| formula | space group | case | method | average volume per atom [Å3/atom] | measured |
|---|---|---|---|---|---|
| WO<sub>3</sub> | P-42<sub>1</sub>m | -1% biaxial strain in the (001) plane | PBE | 14.2 | unstrained WO3 (P21/c): volume 13.22 Å³/atom (diffraction) |